Q: What does DFT-PBE give for NdAsS [C2/m] (remark: 4f moments left out)?
A: The magnetic moment per atom is 0.0 μ_B/atom.

Task: estimate the r²SCAN+rVV10 result for orthorhombic ordered CoTe0.5S0.5 [Pmmn].
Answer: magnetic moment per atom 0.0 μ_B/atom

Q: What does DFT-r2SCAN give for TiRhGe [P-62m]?
A: The magnetic moment per atom is 0.0 μ_B/atom.

Q: What does r²SCAN+U+rVV10 give for CrCl2 [Immm]?
A: The magnetic moment per atom is 0.0 μ_B/atom.

Task: estimate the r²SCAN+rVV10 result for monoclinic BaFeS2 [C2/c].
Answer: magnetic moment per atom 0.0 μ_B/atom

Q: What does r²SCAN+U give for PbNi2F6 [P-31m] (remark: the magnetic order is undecided)?
A: The magnetic moment per atom is 0.0 μ_B/atom.

Q: What does DFT-HSE06 give for tetragonal Na2CdSe2 [I-42d]?
A: The magnetic moment per atom is 0.0 μ_B/atom.

Task: estimate the r²SCAN+U result for tetragonal NaMnF3 [I4/mcm].
Answer: magnetic moment per atom 0.0 μ_B/atom

Task: estimate the PBE+U result for orthorhombic FeV2O4.
Answer: magnetic moment per atom 0.0 μ_B/atom
In the lab, FeV2O4 (spinel, Fd-3m) shows a saturation moment per atom of 0.151 μB.

Task: estimate the DFT-r2SCAN result for rhombohedral Li2Zr2CN2 [R-3m].
Answer: magnetic moment per atom 0.0 μ_B/atom

Task: estimate the r²SCAN+rVV10 result for CsICl2 [Pa-3].
Answer: magnetic moment per atom 0.0 μ_B/atom

Q: What does DFT-r2SCAN give for tetragonal Fe6BeB2 [I4/mcm]?
A: The magnetic moment per atom is 1.6 μ_B/atom.

Task: estimate the r²SCAN+rVV10 result for TaNS [Pmmn].
Answer: magnetic moment per atom 0.0 μ_B/atom

Task: estimate the DFT-r2SCAN result for hexagonal NaNbSe2 [P-6m2].
Answer: magnetic moment per atom 0.0 μ_B/atom

Task: estimate the r²SCAN+U result for tetragonal Sr2FeO3Cl [P4/nmm].
Answer: magnetic moment per atom 0.0 μ_B/atom

Q: What does DFT-PBE give for cubic RhBe4Ga [F-43m]?
A: The magnetic moment per atom is 0.0 μ_B/atom.

Q: What does DFT-PBE give for PbSiO3 [P212121]?
A: The magnetic moment per atom is 0.0 μ_B/atom.

Q: What does r²SCAN+U give for tetragonal RbCoCl4 [I41/a] (remark: the magnetic order is undecided)?
A: The magnetic moment per atom is 0.0 μ_B/atom.

Task: estimate the DFT-r2SCAN result for monoclinic Ni4GaSi [P21/m].
Answer: magnetic moment per atom 0.0 μ_B/atom

Q: What does DFT-PBE give for cubic ThB6 [Pm-3m]?
A: The magnetic moment per atom is 0.0 μ_B/atom.

Task: estimate the DFT-r2SCAN result for rhombohedral Sc3Zr3N2S4 [R3m].
Answer: magnetic moment per atom 0.0 μ_B/atom

Task: estimate the DFT-r2SCAN result for cubic NaSrFe2O6 [Fm-3m].
Answer: magnetic moment per atom 0.8 μ_B/atom

Task: estimate the DFT-r2SCAN result for TiRe [Pm-3m].
Answer: magnetic moment per atom 0.0 μ_B/atom

Task: estimate the DFT-PBE result for cubic CuSeS [P213].
Answer: magnetic moment per atom 0.0 μ_B/atom

Q: What does DFT-PBE give for hexagonal Gd2Zn6Ge3 [P-62m]?
A: The magnetic moment per atom is 0.0 μ_B/atom.

Q: What does r²SCAN+rVV10 give for orthorhombic Hg2CdTe3 [Cmc21]?
A: The magnetic moment per atom is 0.0 μ_B/atom.

Task: estimate the r²SCAN+rVV10 result for tetragonal SrCaSb [I4/mmm].
Answer: magnetic moment per atom 0.0 μ_B/atom

Q: What does DFT-r2SCAN give for tetragonal UCu2Ge2 [I4/mmm]?
A: The magnetic moment per atom is 0.0 μ_B/atom.
When it is measured, the saturation moment per atom is 0.348 μB (single crystal, 2 K, SQUID magnetometry).

Q: What does r²SCAN+D4 give for Bi2Te2Se [P-3m1]?
A: The magnetic moment per atom is 0.0 μ_B/atom.

Q: What does r²SCAN+U+rVV10 give for orthorhombic Cs2MnBr4 [Cmc21] (remark: the magnetic order is undecided)?
A: The magnetic moment per atom is 0.7 μ_B/atom.

Task: estimate the DFT-PBE result for tetragonal CaHfAu2Ge2 [P-4m2].
Answer: magnetic moment per atom 0.0 μ_B/atom

Q: What does DFT-r2SCAN give for Gd2TiPt5Se [I4/mmm]?
A: The magnetic moment per atom is 0.0 μ_B/atom.